- rock-salt indium nitride [Fm-3m], started as Pmmn: PET-OMAD-S (machine-learned potential) average volume per atom 12.6 Å3/atom [experimental value: InN (P63mc): volume 15.39 Å³/atom (diffraction)]
- N5 Nb3 V2 [R-3m], at 4 GPa: PET-OMat-S (machine-learned potential) average volume per atom 10.0 Å3/atom
- B2 VFe: GGA-PBEsol density of states within about 0.2 eV of the Fermi energy 1.335 states/eV per atom, avg. Fermi velocity vF 2.818 10⁵ m/s, spin polarization near EF 62.36 %, maximum local spin moment 0.924 μB [experimental value: ordered moment 0.9 μB (for Fe, ordered alloy, sublattice average, slight atomic disorder, neutron diffraction)]
- Ba2 Ca1 Hf3 O9 [P4/mmm]: MACE-MPA-0 (machine-learned potential) VRH shear modulus G 89.07 GPa, aggregate Young's modulus Y (VRH) 225.9 GPa, elastic stiffness constant C11 313.0 GPa, elastic stiffness constant C12 91.73 GPa, elastic stiffness constant C13 85.03 GPa, elastic stiffness constant C33 313.3 GPa
- CoPtAl2 [P4/mmm], -1% biaxial strain in the (001) plane: RPBE density of states within about 0.2 eV of the Fermi energy 0.336 states/eV per atom, avg. Fermi velocity vF 6.556 10⁵ m/s, spin polarization near EF 18.84 %, maximum local spin moment 0.788 μB
- F4 Hg1 Rb2 [I4/mmm]: AM05 hole eff. mass (directional harmonic avg.) 0.843 mₑ
- Ga2PAs [P3m1]: PET-OMAD-S (machine-learned potential) average volume per atom 21.4 Å3/atom
- Li1 Na1 S4 Y2 [P-1], C2/m order: LDA calculated bandgap 2.01 eV
- Cd2 Hg1 Se1 Te2 [I-4m2]: GGA-PBEsol (remark: without LO-TO splitting) highest-frequency Γ mode without LO–TO splitting 167 cm⁻¹
- lithium chromium oxide (LiCrO2) [C2/m]: SevenNet-0 (machine-learned potential) average volume per atom 9.2 Å3/atom [experimental value: LiCrO2 (R-3m): volume 8.76 Å³/atom (diffraction)]
- Ga1 N5 Sc4 [I4/mmm]: SevenNet-l3i5 (machine-learned potential) VRH shear modulus G 126.1 GPa, aggregate Young's modulus Y (VRH) 312.2 GPa, elastic stiffness constant C11 368.9 GPa, elastic stiffness constant C12 92.75 GPa, elastic stiffness constant C13 129.7 GPa, elastic stiffness constant C33 344.8 GPa
- ScAsO4 [I-4]: GGA-PBE crystal density 2.203 g/cc, mean nearest-neighbour distance 1.751 Å, unit cell dimension a 5.761 Å, unit-cell edge length c 8.353 Å, mean distance between the scandium site and the 4 closest atoms 1.972 Å
- Bi1 K2 O6 Sb1 [R3], -4.5% biaxial strain in the (10-10) plane, other dimensions held: GGA-PBEsol ΔE vs. the undeformed cell 33.17 meV/atom, mean in-plane normal stress in the tension-positive convention -7.880 GPa
- Au1 Ge1 Pd2 [Fm-3m]: PET-OMat-S (machine-learned potential) (remark: without LO-TO splitting) highest-frequency Γ mode without LO–TO splitting 149 cm⁻¹
- In1 O4 Sb3 Se2 [Amm2]: MACE-MPA-0 (machine-learned potential) formation enthalpy -1.03 eV per atom
- Al6 Co1 Ni3 Rh2 [Pmm2]: GGA-PBEsol magnetic moment 0.04 μB per atom
- GeI2, sheet: GGA-PBE lowest Γ-point phonon frequency excluding acoustic modes (imaginary reported as negative) 54.46 cm⁻¹
- Ge1 Mg1 O4 Zn1 [Imma]: AM05 calculated bandgap 1.92 eV
- PdNi [Pmmn], spins alternating (010) planes: revPBE (remark: doubtful: it includes the strain energy of another functional's geometry) ΔE relative to the ferromagnetic (FM) start 101.5 meV per Ni atom
- bismuth selenoiodide (BiSeI) [Pnma]: LDA unit cell dimension a 8.516 Å, b-axis lattice constant 4.163 Å, unit-cell edge length c 10.35 Å, crystal density 7.507 g/cc, mean nearest-neighbour distance 2.894 Å [experimental value: a = 8.707, b = 4.22, c = 10.584 Å (on the paper's own axes), density 7.16 g/cm³ (298 K, X-ray)]
- GeSi4C5 [I-4m2], +0.8% biaxial strain in the (001) plane: r²SCAN calculated Eg^dir 1.913 eV
- Ba1 Br1 I1 [F-43m], at 4 GPa: MACE-MPA-0+D3(BJ) (machine-learned potential) lowest Γ-point phonon frequency excluding acoustic modes (imaginary reported as negative) 105.5 cm⁻¹
- ScPb2BiO6 [Fm-3m]: SevenNet-0 (machine-learned potential) formation enthalpy -1.61 eV per atom
- niobium phosphide (NbP) [I41md]: PET-OMAD-S (machine-learned potential) average volume per atom 15.6 Å3/atom
- lonsdaleite (carbon) [P63/mmc], -0.8% biaxial strain in the (0001) plane: non-SCC DFTB (tight binding) average volume per atom 5.6 Å3/atom [experimental value: unstrained C (P63/mmc): volume 5.56 Å³/atom (diffraction)]
- Hf2 O9 Pb3 Zr1 [P-3m1]: GGA-PBE average volume per atom 14.5 Å3/atom
- Ti4CN3 [Pm-3m], at 7.5 GPa: r²SCAN lowest Γ-point phonon frequency excluding acoustic modes (imaginary reported as negative) 286.1 cm⁻¹
- S1 Se2 Zn3 [I-4m2]: PET-OMat-S (machine-learned potential) (remark: without LO-TO splitting) highest-frequency Γ mode without LO–TO splitting 281 cm⁻¹
- calcium hydride fluoride (CaHF) [F-43m]: GGA-PBEsol average volume per atom 13.1 Å3/atom
- Au1 In2 Sb3 [P-3m1]: r²SCAN density of states within about 0.2 eV of the Fermi energy 0.513 states/eV per atom
- Re2 S4 Se2 V1, sheet: r²SCAN density of states within about 0.2 eV of the Fermi energy 0.353 states/eV per atom
- In1 O3 Sc1 [P63/mmc], at 1.5 GPa: GGA-PBEsol (V − V0)/V0 -0.887 %